Ag₅Pt₃ [P4/mmm]; LDA; mean atomic volume 15 A^3/atom
Co₃Zr [Pm3̄m]; r²SCAN; mean atomic volume 13 A^3/atom
Ni₃Ti₅ [P4/mmm], biaxially strained by +2.4% in the (001) plane; GGA-PBEsol; mean atomic volume 14 A^3/atom
C₁₆H₁₀ZnN₄O₂ [P1̄], uniaxially strained by +2.4% along [100]; HSE06+D3; mean atomic volume 10 A^3/atom
Ag₄CuZn₄ [I4/mmm]; r²SCAN; mean atomic volume 15 A^3/atom
AgAlGeO₄ [I4̄]; GGA-PBEsol; mean atomic volume 14 A^3/atom
Ag₂Pt₅Zr [I4/mmm]; r²SCAN; mean atomic volume 16 A^3/atom
α-BeO, uniaxially strained by -1.2% along [11̄00]; Tersoff (force field); mean atomic volume 7 A^3/atom; vs lab value: unstrained BeO (P63mc): volume 6.90 Å³/atom (diffraction)
F₆ITl [R3̄m]; GGA-PBEsol; mean atomic volume 19 A^3/atom
Cu2CdSiS4 [Pmn21], at 7.5 GPa; r²SCAN; mean atomic volume 18 A^3/atom; vs lab value: Cu2CdSiS4 (Pmn21) at ambient pressure: volume 19.24 Å³/atom (diffraction)
Ga₂In₂PSb₃ [P4̄m2]; GGA-PBEsol; mean atomic volume 29 A^3/atom
Ba₃Cu₄O₈Sr [Cm], biaxially strained by +3% in the (010) plane; GGA-PBEsol; mean atomic volume 16 A^3/atom
Ag₃Al₃Co₂ [P4/mmm]; r²SCAN (remark: doubtful); mean atomic volume 14 A^3/atom
W2B [I4/mcm], at 9 GPa; r2SCAN+SOC; mean atomic volume 12 A^3/atom; vs lab value: W2B (I4/mcm) at ambient pressure: volume 12.26 Å³/atom (diffraction)
tetradymite-type Sb₂SeTe₂; rev-vdW-DF2; mean atomic volume 31 A^3/atom; vs lab value: volume 30.32 Å³/atom (302 K, diffraction)
V2CrMo [P4/mmm]; GGA-PBEsol; mean atomic volume 13 A^3/atom
Hg₂RbScTe₄ [I222]; r²SCAN; mean atomic volume 40 A^3/atom
CaCuFeGe₂ [I4̄m2]; PET-OMat-S (machine-learned potential) (remark: not the ground state); mean atomic volume 18 A^3/atom
Pb₃Se₄Sn [C2/m], under 3 GPa; vdW-DF-cx; mean atomic volume 28 A^3/atom
Co₅Cr₆Fe [Immm]; MEAM (force field); mean atomic volume 11 A^3/atom
CsH₈Pd₂Rb₃ [P4̄], under 1 GPa; GGA-PBEsol; mean atomic volume 20 A^3/atom
Ge₂Hf₃ [P4/mbm], under 5 GPa; GGA-PBEsol; mean atomic volume 18 A^3/atom
Cl₂Rb [I4/mmm]; r²SCAN; mean atomic volume 35 A^3/atom
MoSi₂W₃ [Fmm2]; CHGNet 0.3.0 (machine-learned potential); mean atomic volume 15 A^3/atom
In₃Ta₂ [P4/m]; MACE-MPA-0 (machine-learned potential); mean atomic volume 20 A^3/atom
As₄N₆O [Pnnm]; r²SCAN; mean atomic volume 16 A^3/atom
K2NiF4-type Ca₂GeO₄, biaxially strained by +0.75% in the (100) plane; r²SCAN; mean atomic volume 12 A^3/atom; vs lab value: unstrained Ca2GeO4 (Pnma): volume 14.46 Å³/atom (295 K, diffraction)
CrNi6Al [P4/mmm]; MS0 (remark: doubtful); mean atomic volume 11 A^3/atom
BaCo₂Si [P6₃/mmc], biaxially strained by -2.4% in the (0001) plane; PET-OMat-S (machine-learned potential); mean atomic volume 20 A^3/atom
CuMoTi₆ [I4/mmm]; EAM (force field) (remark: doubtful: it relaxed to a cell whose proportions differ from the given one's by over 8%); mean atomic volume 17 A^3/atom
BaCsP [F4̄3m]; PET-OMAD-S (machine-learned potential); mean atomic volume 40 A^3/atom
V4Mo3Ru2 [P-3m1], at 4 GPa; AM05; mean atomic volume 14 A^3/atom